Calculated properties

Crystal, Space group, System, Theory, Remark, Result, observed
4H-stannic sulfide, P6_3mc, "two-dimensional crystal, 1 layer thick", HSE06@PBE, -, IP 7.3 eV, SnS2 (P-3m1): ionisation energy 6.54 eV
SnHfO3, R-3, "two-dimensional crystal, 2-layer stack", HSE06@PBE, -, IP 5.6 eV, -
GaBAl6N8, F-43m, -, DFT-PBEsol, -, theoretical electronic band gap 3.1 eV, -
NiSi (nickel monosilicide), Pmmn, -, DFT-r2SCAN, -, a-axis lattice constant 2.991 Å; lattice parameter b 3.252 Å; c-axis length 4.662 Å; ρ 6.356 g/cm^3; mean NN distance 2.330 Å; shortest interatomic distance 2.330 Å, "a = 3.027 Å (powder XRD, on the paper's own axes); NiSi (B31 (MnP type), Pnma): density 5.86 g/cm³"
CoB (cobalt monoboride), Pnma, "(100) face, 10.2 Å thin film", DFT-r2SCAN, -, electron work function 4.3 eV, -
MoB (molybdenum monoboride), I4_1/amd, -, DFT-PBEsol, -, electronic density of states near the Fermi level (within about 0.4 eV) 0.337 states/eV per atom, -
YTaO4 (yttrium orthotantalate), I-4m2, -, DFT-PBEsol, doubtful: it includes the strain energy of another functional's geometry, enthalpy of formation -3.2 eV atom⁻¹, "YTaO4 (M' monoclinic, P2/c): formation enthalpy -2067 kJ/mol (powder, 298 K, oxide melt solution calorimetry with literature oxide enthalpies)"
ordered GaP0.25As0.25Sb0.5, P3m1, "neutral Ga_{P}, 32-atom supercell, referenced to the pure elements", PBE+D3, -, defect formation enthalpy ΔH_f 1.4 eV, -
Ag2CuSn(010), Pm, 6.9 Å thin film, DFT-r2SCAN, doubtful: it includes the strain energy of another functional's geometry, γ_surf 0.7 J/m^2, -
TiNiGe(001), Pnma, 7.1 Å thin film, BLYP, -, electron work function 3.7 eV, -
Zr3C2N, P-31m, -, MACE-MPA-0 (machine-learned potential), -, volume per atom 13 A^3/atom, -
YAlO3 (yttrium monoaluminate), R-3c, "(11-20) face, 7.9 Å thin film", DFT-PBEsol, -, γ_surf 1.4 J/m^2, -
orthorhombic ZnGeN2, Pna21, "(100) surface, 13.8 Å film", DFT-PBE, -, IP 5.4 eV, -
hexagonal BaVSe3, -, -, DFT-PBE, -, theoretical electronic band gap 0.0 eV, -
ordered Si2.5Sn0.25Ge0.25C2, P1, -, DFT-PBE, -, enthalpy of formation 0.2 eV atom⁻¹, -
Pb2TiSnO6, I4mm, "neutral O interstitial, 30-atom cell", DFT-PBEsol, -, M_tot per cell 2 Bohr magnetons, -
WMo2S6, -, "neutral Vac_{S} in a sheet, 36-atom supercell", rev-vdW-DF2, -, conduction band minimum below the vacuum level 4.8 eV, -
clausthalite (lead monoselenide), -, "(110) face, 4.4 Å thin film", DFT-PBE, -, conduction band minimum below the vacuum level 3.3 eV, PbSe (Fm-3m): electron affinity 4.2 eV
TaMoSe4, Cm, -, r2SCAN+D3(BJ), -, a-axis lattice constant 12.89 Å; lattice parameter b 3.386 Å; c-axis length 5.877 Å; ρ 7.766 g/cm^3; mean NN distance 2.550 Å; conventional unit cell angle β 98.72 °, -
HfSi5N8, Pm, -, PBE0, -, theoretical largest energy gap near the Fermi level 4.909 eV; theoretical energy gap between occupied and unoccupied states 4.909 eV, -
TaWTe4, P-6m2, -, LDA (VWN), -, electronic density of states near the Fermi level (within about 0.4 eV) 0.450 states/eV per atom, -
Mg2CdO3, Immm, -, DFT-PBE, -, enthalpy of formation -2.1 eV atom⁻¹, -
Ba6HfTiO10, I-42m, -, SevenNet-0 (machine-learned potential), -, largest normal-mode wavenumber at the simulation cell's Brillouin-zone center 751.8 cm⁻¹, -
ordered Ba0.5Sr0.5Hf0.5Ti0.5O3, I-4, "Ta_{Ti}, 1 out of 4", MACE-MPA-0 (machine-learned potential), -, substitution energy 0.0 eV, -